Simulation summary

crystal & symmetry & method & result & observed \\
\hline
bismuth telluride Bi$_2$Te$_3$ & C2/m, no. 12 & r²SCAN+rVV10 & average volume per atom 34.6 Å^3/atom & Bi2Te3 (R-3m): volume = 33.95 Å³/atom (diffraction) \\
magnesium gold phosphide Mg$_2$AuP$_2$ & R$\bar{3}$m, no. 166 & r2SCAN & ΔE$_f$ -0.24 eV/atom & - \\
Pb3S2I2 & C2/m & HSE06 & calculated band gap 1.96 eV & - \\
Li2MnCl5 & C2/m & r²SCAN+U+rVV10 & calculated band gap 1.22 eV & - \\
Na$_4$GeO$_4$ & P$\bar{1}$, no. 2 & DD-r²SCANH with spin-orbit coupling & energy by which the lowest direct gap exceeds the band gap with the DD-r2SCANH functional 0.09 eV & - \\
NiMn(OH)$_6$ & P1, no. 1 & r²SCAN+U+rVV10 & ρ 3.68 g/cc; ΔE vs. competing phases 10 meV/atom & - \\
NaEu2Cu2P3 & R-3m & PBE & ΔE$_f$ -0.78 eV/atom & - \\
AcSiO2N & C2 & r2SCAN & calculated minimum direct band gap 3.79 eV & - \\
demicheleite-(I) (BiSI) & - & r²SCAN+D4 & total magnetic moment per atom 0.00 Bohr magnetons per atom & - \\
iron vanadium sulfide FeV$_2$S$_6$ & C2/m, no. 12 & r2SCAN & average volume per atom 18.5 Å^3/atom & - \\
Ta3WS8 & R3m & r²SCAN+rVV10 & ΔE$_f$ -1.12 eV/atom & - \\
AgInAt$_2$ & I4/mcm, no. 140 & HSE06 & total magnetic moment per atom 0.00 Bohr magnetons per atom & - \\
BiHgS$_2$Cl & P2$_1$/m, no. 11 & LDA & ρ 6.80 g/cc & - \\
ClO$_2$F & P1, no. 1 & r²SCAN+rVV10 & average volume per atom 16.0 Å^3/atom & - \\
strontium nickel iridium oxide Sr$_2$NiIrO$_6$ & I4/m, no. 87 & r2SCAN & average volume per atom 12.1 Å^3/atom & - \\
Sc$_2$HfCo$_2$ intermetallic & I4/mmm, no. 139 & PBE & average volume per atom 17.8 Å^3/atom & - \\